Crystal & Symmetry & Case & observed & Theory & Remark & Result \\
\hline
bcc Fe & Im-3m & (001) surface, 8.5 Å film & - & DFT-PBE & - & spin polarization near E_F -38.24 %; largest atomic spin magnetic moment 2.953 μ_B \\
BiSbTe3 & #160 & 2D sheet, 1-layer & - & PBEsol+D3(BJ) & - & EA 4.1 eV \\
alpha-quartz silicon(IV) oxide (0001) & - & t_film = 5.5 Å & SiO2 (quartz, P3121): mean surface energy 0.78 J/m² (powder) & non-SCC DFTB (tight binding) & - & surface energy γ 1.6 J m⁻² \\
GaB3N2P2 & #8 & Si incorporated on the P sublattice (3-fold site), 1 in every 8 substituted & - & PBE+D3(BJ) & - & a-axis length 11.39 Å; cell length b 3.016 Å; length of lattice vector c 5.355 Å; average distance from the dopant site to its 3 nearest neighbors 1.932 Å; volume change per atom 0.284 % \\
C15 CaAl2 & Fd-3m & - & - & PBEsol+D3(BJ) & - & electronic density of states near the Fermi level (within about 0.4 eV) 0.520 states/eV per atom \\
intermetallic Fe2Co5 & - & (100) thin film, slab thickness ca. 8 Å, Miller indices {310} in the underlying cubic lattice, Ru substitution at the outermost Fe positions & - & DFT-PBE & - & average distance from each atom to its closest neighbor 2.436 Å; thickness excluding van der Waals radii 7.071 Å; distance from a substituent to the closest unsubstituted atom of the slab 2.532 Å \\
intermetallic MgSc2Al (110) & #225 & t_film = 9.7 Å & - & DFT-PBE & doubtful: it includes the strain energy of another functional's geometry & surface energy γ 1.3 J m⁻² \\
Ti2HfCN2 & #44 & neutral Hf-site vacancy, 30-atom cell, chemical potentials of the pure elements & - & PET-OMat-S (machine-learned potential) & - & energy of formation 4.6 eV \\
SrBr2 (strontium dibromide) & #62 & neutral Br-on-Sr antisite, supercell of 24 atoms, under bromine-rich conditions & - & DFT-PBE & - & energy of formation 0.8 eV \\
scandium yttrium nitride Sc4YN5 & #12 & (100) surface plane, t_film = 18.8 Å & - & DFT-PBE & - & EA 3.5 eV \\
Al4P3As & #38 & neutral P-on-As antisite, biaxially strained by -1.2% in the (001) plane, supercell of 32 atoms, pure-element chemical potentials & - & MACE-MPA-0 (machine-learned potential) & - & energy of formation -0.4 eV \\
hafnium titanium silicide HfTiSi2 & #31 & (010) surface plane, t_film = 13.3 Å & - & DFT-PBE & - & electronic density of states near the Fermi level (within about 0.2 eV) 0.492 states/eV per atom \\
Zr3C2 & R-3c & (0001) surface, 5.4 Å film & - & DFT-PBE & - & electronic density of states near the Fermi level (within about 0.4 eV) 0.966 states/eV per atom \\
zirconium titanium carbide ZrTiC2 & #59 & (010) surface plane, t_film = 4.5 Å & - & DFT-PBE & doubtful: it includes the strain energy of another functional's geometry & surface energy γ 1.6 J m⁻² \\
intermetallic FeNi & #166 & neutral O interstitial, supercell of 32 atoms, under nickel-rich conditions & - & DFT-PBEsol & - & energy of formation -0.3 eV \\
ScSbSe2S & - & 2D sheet & - & DFT-HSE06 & doubtful & ionization potential 5.2 eV \\
Cd2SnO4 (dicadmium stannate) & #55 & - & volume 12.51 Å³/atom (diffraction) & PET-OMAD-S (machine-learned potential) & - & volume per atom 13 A^3/atom \\
C15 ZrNi2 & - & Co incorporated on the Ni sublattice, 1 in every 16 substituted & - & DFT-PBEsol & - & a-axis length 6.867 Å; average distance from the dopant site to its 6 nearest neighbors 2.427 Å; volume change per atom -0.281 % \\
LaAgW2O8 (silver lanthanum double tungstate) & #12 & - & - & PBE0 & - & theoretical electronic band gap 5.1 eV \\
SnGeSi10 & #6 & - & - & DFT-r2SCAN & - & volume per atom 21 A^3/atom \\
NbMoAs2 & Imm2 & (100) surface, 5.0 Å film & - & DFT (LDA) & - & electronic density of states near the Fermi level (within about 0.2 eV) 0.446 states/eV per atom \\
CdMgSSe & #160 & neutral H interstitial, 28-atom host supercell & - & mBJ & doubtful & total magnetic moment per cell 0.000 μ_B; largest atomic spin magnetic moment 0.000 μ_B \\
LaYGeI2 & #160 & - & - & DFT-PBE & doubtful: it includes the strain energy of another functional's geometry & E_form -1.3 eV/atom \\
Cd2Hg6SSeTe6 & #6 & - & - & DFT-r2SCAN & - & volume per atom 33 A^3/atom \\
SnGeO4 & #65 & - & - & WC & - & volume per atom 11 A^3/atom \\
RbBH4 (rubidium tetrahydridoborate) & - & (001) thin film, around 10 Å in thickness, indices relative to the ordered structure's axes & - & optB88-vdW & - & EA 0.7 eV \\
AlIn2F9 & P-3m1 & - & - & DFT-PBEsol & - & E_form -2.8 eV/atom \\
hafnium titanium niobium oxide HfTiNb2O8 & #8 & - & - & DFT-HSE06 & - & theoretical electronic band gap 0.0 eV \\
europium copper arsenide EuCuAs & #194 & neutral As-site vacancy, 24-atom host supercell & - & DFT-r2SCAN & - & total magnetic moment per cell 56.85 μ_B; largest atomic spin magnetic moment 6.519 μ_B \\
alpha-zirconium monosilicide & #62 & - & - & DFT (LDA) & - & electronic density of states near the Fermi level (within about 0.2 eV) 0.268 states/eV per atom \\
3C-germanium carbide & - & B incorporated on the C sublattice, 1 in every 16 substituted & - & DFT-PBE & - & theoretical largest eigenvalue gap in the neighborhood of the Fermi level 1.449 eV; theoretical E_gap (HOMO-LUMO) 0.000 eV \\
half-Heusler MnPtSn & - & Ir incorporated on the Pt sublattice, x_Ir = 25% & - & DFT-r2SCAN & - & electronic density of states near the Fermi level (within about 0.4 eV) 0.566 states/eV per atom; spin polarization near E_F -22.82 %; total magnetic moment per cell 15.69 μ_B; largest atomic spin magnetic moment 4.055 μ_B \\